With GGA-PBEsol, we obtain for Al6PAs2Sb3 (space group P3m1, no. 156) a formation enthalpy of -0.25 eV atom⁻¹.
Experimentally, GaS (P63/mmc) has a formation enthalpy of -50 kcal/mol (298 K). Calculations on gallium(II) sulfide (space group Fmm2, no. 42) with r2SCAN+D3(BJ) yield a formation enthalpy of -0.83 eV atom⁻¹.
Calculations on Ba4Sn2SeS7 (space group P1, no. 1) with PBEsol+D3(BJ) (remark: doubtful: it includes the strain energy of another functional's geometry) yield a formation enthalpy of -1.64 eV atom⁻¹.
With rSCAN, we obtain for SrAg2Se2 (space group P-3m1, no. 164) a formation enthalpy of -1.01 eV atom⁻¹.
With PET-OMat-S (machine-learned potential), we obtain for LiYSe2 (space group R3m, no. 160) a formation enthalpy of -1.66 eV atom⁻¹.
With DFT-LDA, we obtain for Pt3Te2Se4 (space group Cm, no. 8) (remark: doubtful: it includes the strain energy of another functional's geometry) a formation enthalpy of -0.40 eV atom⁻¹.
Calculations on CaHgSe2 (space group R-3m, no. 166) with MS2 (remark: doubtful: it includes the strain energy of another functional's geometry) yield a formation enthalpy of -1.03 eV atom⁻¹.
Calculations on Mg2HgZn3S6 (space group P3m1, no. 156) with PET-OMat-S (machine-learned potential) yield a formation enthalpy of -0.88 eV atom⁻¹.
Calculations on Nb3Mo (space group P4/mmm, no. 123) with HSE yield a formation enthalpy of -0.04 eV atom⁻¹.
Calculations on Pb4As2ClBr (space group P2/m, no. 10) with SevenNet-l3i5 (machine-learned potential) yield a formation enthalpy of -0.49 eV atom⁻¹.
With r²SCAN, we obtain for ordered AgCl0.75Br0.25 (space group I-42m, no. 121) a formation enthalpy of -0.57 eV atom⁻¹.
With HSE, we obtain for BaCaBiF (space group P4/nmm, no. 129) a formation enthalpy of -2.12 eV atom⁻¹.
With r2SCAN+D3(BJ)-ATM, we obtain for YLu2F3Br6 (space group C2/m, no. 12) a formation enthalpy of -3.00 eV atom⁻¹.
With HSE, we obtain for Cd5S4Se (space group R3m) a formation enthalpy of -0.78 eV atom⁻¹.
With r2SCAN+D3(BJ), we obtain for CdGa2Se2Te2 (space group C2) a formation enthalpy of -0.58 eV atom⁻¹.
Calculations on In2BiTe (space group R-3m, no. 166) with r²SCAN yield a formation enthalpy of -0.18 eV atom⁻¹.
With r2SCAN+D3(BJ), we obtain for Sr2Au2AsPO8 (space group Amm2, no. 38) (remark: doubtful: it includes the strain energy of another functional's geometry) a formation enthalpy of -1.94 eV atom⁻¹.
With AM05, we obtain for AuCu4 (space group I4/m) a formation enthalpy of -0.03 eV atom⁻¹.
Calculations on HgSiSbH (space group P3m1) with RPA@r2SCAN yield a formation enthalpy of 0.15 eV atom⁻¹.
Calculations on CsRbNa2Ti2O6 (space group Amm2, no. 38) with MACE-MPA-0 (machine-learned potential) yield a formation enthalpy of -2.55 eV atom⁻¹.
Calculations on Cd5SnS4Se2 (space group P-3m1, no. 164) with r²SCAN yield a formation enthalpy of -0.66 eV atom⁻¹.
With r²SCAN, we obtain for LaZn3 (space group Pmmn, no. 59) a formation enthalpy of -0.34 eV atom⁻¹.
With MACE-MPA-0 (machine-learned potential), we obtain for L10 PtPd a formation enthalpy of 0.03 eV atom⁻¹.
Calculations on Rb2SiF2Cl4 (space group C2/m, no. 12) with AM05 yield a formation enthalpy of -2.28 eV atom⁻¹.
With HSE, we obtain for CaTlN (space group P4/nmm) (remark: doubtful: it includes the strain energy of another functional's geometry) a formation enthalpy of -0.32 eV atom⁻¹.
With SCAN+rVV10, we obtain for Mo5Ru3 (space group Cmmm, no. 65) a formation enthalpy of 0.17 eV atom⁻¹.
With revTPSS, we obtain for Sr3ZnGa3Si2 (space group P-62m) a formation enthalpy of -0.35 eV atom⁻¹.
With DFT-LDA, we obtain for ordered Ba0.5Sr0.5Mg2 (space group F-43m, no. 216) a formation enthalpy of -0.11 eV atom⁻¹.
Calculations on LiY2RuO6 (space group P2_1/c, no. 14) with SevenNet-l3i5 (machine-learned potential) (remark: not the ground state) yield a formation enthalpy of -2.43 eV atom⁻¹.
With RPA@r2SCAN, we obtain for TaWS2Se2 (space group P3m1, no. 156) a formation enthalpy of -0.92 eV atom⁻¹.
With r2SCAN+rVV10, we obtain for WNiCu2 (space group P4mm) a formation enthalpy of 0.13 eV atom⁻¹.
As measured, Al3Zr (I4/mmm) has a formation enthalpy of -206 kJ/mol (at 298 K, by solution calorimetry). With r²SCAN, we obtain for zirconium trialuminide (space group P4/mmm, no. 123) a formation enthalpy of -0.16 eV atom⁻¹.